First-principles data

crystal & symmetry & case & theory & calculated smallest direct gap [eV] & measured \\
\hline
HfSSe & #12 & strained +3.6% in shear between [010] and [100] & rev-vdW-DF2 & 0.535 & - \\
open-framework elemental silicon (Si24) & - & at 8 GPa & GFN1-xTB (tight binding) & 0.420 & Si (Cmcm) at ambient pressure: smallest direct gap 1.39 eV (powder, optical absorption edge) \\
4H-SiC & P63mc & +1% biaxial strain in the (0001) plane & SCAN & 3.781 & unstrained SiC (cubic, F-43m): smallest direct gap 6.0 eV (300 K) \\
lanthanum scandium oxide (LaScO3) & #156 & at 4 GPa & AM05 & 3.856 & LaScO3 (Pnma) at ambient pressure: band gap 6.0 eV (onset of optical conductivity) \\
Sr2Ca2As2O & Cmm2 & +2% biaxial strain in the (100) plane & PBE0@PBE & 2.867 & - \\
ordered ZnSe0.4Te0.6 & #119 & - & PBE0 & 2.436 & - \\
SnScGeSbSe5 & #156 & +2% equibiaxial strain in (0001) & r²SCAN0 & 1.648 & - \\
cubic BaSnO3 & Pm-3m & -1% biaxial strain in the (111) plane & rev-vdW-DF2 & 1.493 & unstrained BaSnO3 (cubic perovskite, Pm-3m): smallest direct gap 3.1 eV (single crystal, optical transmission) \\